Benchmark for C14H20CuF12N2O2 (P2/c)

Volume
- experiment: 10.31 Å³/atom (295 K, diffraction)
- calculated, r2SCAN+D3(BJ): 9.535 Å³/atom
- calculated, HSE06+D3: 9.56 Å³/atom
- calculated, SevenNet-0+D3(BJ) (machine-learned potential): 9.424 Å³/atom
- calculated, r2SCAN+D4: 9.611 Å³/atom
- calculated, rVV10: 9.523 Å³/atom
- calculated, SevenNet-l3i5+D3(BJ) (machine-learned potential): 9.566 Å³/atom
- calculated, DFT-LDA: 8.892 Å³/atom
- calculated, r2SCAN+D3(BJ)-ATM: 9.671 Å³/atom